With PET-OMAD-S (machine-learned potential), we obtain for In2Si5 (R-3m) a volume of 18.9 Å^3/atom. With GFN1-xTB (tight binding), we obtain for NiAs-type BeTe (#194) (at 20 GPa) a volume of 15.3 Å^3/atom. Calculations on KSbI4 (C2/m) with HSE06+D3 yield a volume of 44.3 Å^3/atom. In the lab, Cu2GeHgS4 (I-42m) at ambient pressure shows a volume of 19.84 Å³/atom (diffraction). With vdW-DF, we obtain for Cu2GeHgS4 (#31) (at 12 GPa) a volume of 19.1 Å^3/atom. Calculations on Au2Cd2ScY (#123) (-1.5% biaxial strain in the (110) plane) with r2SCAN meta-GGA yield a volume of 20.6 Å^3/atom. With r2SCAN meta-GGA, we obtain for Ag4Au3Mg2 (#12) (at 10 GPa) a volume of 16.1 Å^3/atom. Calculations on TaW7 (#12) (-1.6% uniaxial strain along [100]) with GFN1-xTB (tight binding) yield a volume of 16.5 Å^3/atom. Calculations on Sr3Pb5O8 (Cm) with r2SCAN meta-GGA yield a volume of 18.2 Å^3/atom. Experimentally, unstrained GeMgO3 (C2/c) has a volume of 10.88 Å³/atom (293 K, diffraction). Calculations on GeMgO3 (#61) (-1.5% biaxial strain in the (001) plane) with r2SCAN+D3(BJ)-ATM yield a volume of 11.0 Å^3/atom. Calculations on Ba3ScAlO6 (Cmmm) with rigid-ion Morse (force field) yield a volume of 15.7 Å^3/atom. When AuIn2 (Fm-3m) is measured, the volume is 22.91 Å³/atom (diffraction). With HISS+SOC, we obtain for AuIn2 (#225) a volume of 23.1 Å^3/atom. Calculations on CS2 (P42/mnm) (at 1.5 GPa) with rVV10 yield a volume of 22.7 Å^3/atom.